## tetragonal Si3CGe2 [I-4m2], neutral germanium vacancy defect, simulation box of 30 atoms
DFT-LDA results
remark: doubtful
N(E) within ~0.4 eV of E_F: 0.075 states/eV per atom

## rhombohedral PtTe [R-3m]
DFT (PBE) results
N(E) within ~0.2 eV of E_F: 0.467 states/eV per atom
average electron speed at the Fermi level: 8.049 10⁵ m/s

## monoclinic LiAsSe2(110) surface [C2/m], film thickness 5.4 Å
HSE06@PBE results
computed energy gap: 0.55 eV
experiment: bulk LiAsSe2 (Cc): band gap 1.11 eV (powder)

## alpha-GeSe [Pnma], two-dimensional crystal, 2-layer-thick film
PBE0@PBE results
computed energy gap: 1.94 eV
experiment: GeSe (Pnma): band gap 1.26 eV (nanostructure, 4 layers, diffuse reflectance)

## fluorite-type CoSi2 [Fm-3m]
r2SCAN meta-GGA results
N(E) within ~0.4 eV of E_F: 0.342 states/eV per atom

## rhombohedral ordered Mg0.5Zn0.5Te(11-20) surface [R3m], film thickness 8.8 Å
DFT (PBE) results
electron affinity (EA): 3.05 eV

## monoclinic ordered Sn0.25Ge0.125Si0.625 [Cm], neutral silicon vacancy defect (site 3 of 3), simulation box of 32 atoms
DFT (PBE) results
average displacement of first-nearest-neighbor atoms away from the defect site: -0.245 Å
largest displacement of a host atom: 0.655 Å

## rhombohedral ScIn3O6 [R3]
RPBE results
computed maximum gap around the Fermi energy: 2.139 eV
computed energy separation between the highest filled and lowest empty states: 2.139 eV

## β-tin Si(001) surface, film thickness 5.3 Å
PET-OMat-S (machine-learned potential) results
γ_surf: 0.60 J/m²
experiment: Si (Fd-3m): surface energy 1.24 J/m²

## rhombohedral BiFeO3, neutral bismuth vacancy defect, simulation box of 30 atoms
AM05 results
computed energy separation between the highest filled and lowest empty states: 0.000 eV

## orthorhombic TiSi(010) surface [Cmmm], film thickness 8.2 Å
DFT (PBEsol) results
N(E) within ~0.2 eV of E_F: 0.852 states/eV per atom

## trigonal Ba3ZrTi2O9 [P-3m1], neutral oxygen vacancy defect (next to 2 Ti), simulation box of 30 atoms
DFT (PBEsol) results
average displacement of first-nearest-neighbor atoms away from the defect site: 0.183 Å
largest displacement of a host atom: 0.183 Å